DFT results

At the PET-OMat-S (machine-learned potential) level, InAl5As5P (Cm) shows a G_VRH of 37.83 GPa, a VRH Young's modulus of 95.19 GPa, a maximum zone-centre phonon frequency ω_max of the modelled cell of 390.6 1/cm, a mixing enthalpy with respect to Cm In6As5P and Cm Al6As5P of 6.991 meV per atom, a Poisson's ratio (Voigt–Reuss–Hill average) of 0.258 and a hardness (Vickers, empirical estimate) of 5.712 GPa. At the GFN1-xTB (tight binding) level, alpha-Sn (Fd-3m) shows a G_VRH of 16.85 GPa, a VRH Young's modulus of 46.13 GPa, a C11 of 74.50 GPa, a C12 of 50.94 GPa, a C44 of 21.41 GPa and a Poisson's ratio (Voigt–Reuss–Hill average) of 0.369. Measurements on it find a C11 of 70 GPa (inelastic neutron scattering data), a C12 of 33 GPa (inelastic neutron scattering data) and a C44 of 36.2 GPa (inelastic neutron scattering). Measurements on Sn (I41/amd) find a shear modulus of 20 GPa. Measurements on Sn (tetragonal, I41/amd) find a Poisson's ratio of 0.33 (298 K). Measurements on Sn (β, I41/amd) find a Young's modulus of 54 GPa. According to SevenNet-l3i5 (machine-learned potential), ordered In0.4Ga0.4Al0.2As0.4P0.6 (Cm) has a G_VRH of 34.47 GPa, a VRH Young's modulus of 86.97 GPa, a maximum zone-centre phonon frequency ω_max of the modelled cell of 397.6 1/cm and a mixing enthalpy with respect to Cm In2Ga2AlP5 and Cm In2Ga2AlAs5 of -2.092 meV per atom. At the SevenNet-0 (machine-learned potential) level, HfZrTiGeO8 (I-4) shows a G_VRH of 53.44 GPa, a VRH Young's modulus of 147.2 GPa, a C11 of 340.4 GPa, a C12 of 171.5 GPa, a C13 of 125.5 GPa and a C33 of 292.8 GPa. According to SevenNet-0 (machine-learned potential), AlInCuMn (P4mm) has a G_VRH of 17.75 GPa, a VRH Young's modulus of 49.88 GPa, a C11 of 115.8 GPa, a C12 of 72.46 GPa, a C13 of 76.90 GPa and a C33 of 102.4 GPa. According to PET-OMAD-S (machine-learned potential), WGeSi (I4mm) has a G_VRH of 152.8 GPa, a VRH Young's modulus of 365.1 GPa, a C11 of 362.7 GPa, a C12 of 119.4 GPa, a C13 of 96.08 GPa and a C33 of 451.7 GPa. At the MACE-MPA-0 (machine-learned potential) level, B6P5N (Cm) shows a G_VRH of 95.12 GPa, a VRH Young's modulus of 236.4 GPa, a Poisson's ratio (Voigt–Reuss–Hill average) of 0.243 and a hardness (Vickers, empirical estimate) of 14.36 GPa. At the SevenNet-0 (machine-learned potential) level, CrTi3Cu2S8 (R-3m) shows a G_VRH of 31.42 GPa, a VRH Young's modulus of 84.47 GPa, a maximum zone-centre phonon frequency ω_max of the modelled cell of 390.3 1/cm and a mixing enthalpy with respect to Fd-3m CuTi2S4 and Fd-3m CuCr2S4 of -4.540 meV per atom.